Calculated properties

Q: What does HISS give for HfTi2VSe8 (P2/m)?
A: The largest local spin magnetic moment μ_spin is 1.873 μ_B.

Task: estimate the sX-LDA result for double perovskite Ba2NiOsO6.
Answer: largest local spin magnetic moment μ_spin 1.825 μ_B
Experiment gives it an ordered moment of 2.13 μB (for Ni, 5 K, neutron powder diffraction in 45 kOe).